We ran HSEsol on orthorhombic thallium copper bromide (TlCu2Br3) (space group No. 63) (constrained to the CsCu2Br3 lattice) and found that its calculated energy band gap is 2.77 eV.
We ran GGA-PBE on trigonal Sn3Si3C4Ge2 (space group No. 156) (pressure: 5 GPa) and found that its calculated energy band gap is 0.00 eV.
We ran revTPSS on tetragonal TiZrCN (space group No. 123) ([100] axis strained uniaxially by +3%) and found that its calculated energy band gap is 0.00 eV.
We ran PBE+D3(BJ) on orthorhombic SnSiO4 (space group No. 65) (biaxially strained by -3% in the (001) plane) and found that its calculated energy band gap is 2.22 eV.
In experiments on PbS (phase not stated), the band gap is 0.41 eV (bulk crystal). When PbS (space group P63mc) is calculated with r2SCAN+rVV10, the calculated energy band gap is 0.52 eV.
When rhombohedral B2NP (space group No. 160) (50% unlike-species pairs, Pm ordering) is calculated with GFN1-xTB (tight binding), the calculated energy band gap is 1.30 eV.
When monoclinic lutetium gallium niobium oxide (Lu4GaNbO10) (space group No. 9) is calculated with r²SCAN, the calculated energy band gap is 3.86 eV.
We ran B3LYP on La2YLuO6 (space group P3m1) (-0.75% biaxial strain in the (0001) plane) and found that its calculated energy band gap is 6.10 eV.
We ran rSCAN on rhombohedral Ga2PBr (space group No. 160) (constrained to the Ga2PCl lattice) and found that its calculated energy band gap is 1.24 eV.
We ran HSE06@PBE on a sheet of Hf4Se3S5 (isotropic in-plane strain of +2.4%) and found that its calculated energy band gap is 1.86 eV.
Experiment gives MoWS4 (alloy, P63/mmc) a band gap of 1.4 eV (photoluminescence at ambient conditions). When MoWS4 (space group P-6m2) is calculated with GGA-PBEsol, the calculated energy band gap is 0.78 eV.
When trigonal tin platinum selenide (SnPtSe4) (space group No. 164) is calculated with PBE+D3(BJ), the calculated energy band gap is 0.00 eV.
We ran HSE06@PBE on trigonal magnesium cadmium zinc selenide (Mg3CdZn2Se6) (space group No. 156) and found that its calculated energy band gap is 2.05 eV.
We ran GGA-PBEsol on hexagonal cerium yttrium cobalt boride (CeYCo6B4) (space group No. 191) (biaxially strained by -1.5% in the (0001) plane) and found that its calculated energy band gap is 0.00 eV.
We ran HSE06@PBE on trigonal Cd4SeTe3 (space group No. 156) (biaxially strained by +1% in the (0001) plane) and found that its calculated energy band gap is 1.04 eV.
When CsCdCl3 (P63/mmc) is measured, the optical gap is 4.75 eV (optical absorption). We ran B3LYP on rhombohedral cesium cadmium chloride (CsCdCl3) (space group No. 166) and found that its calculated energy band gap is 4.77 eV.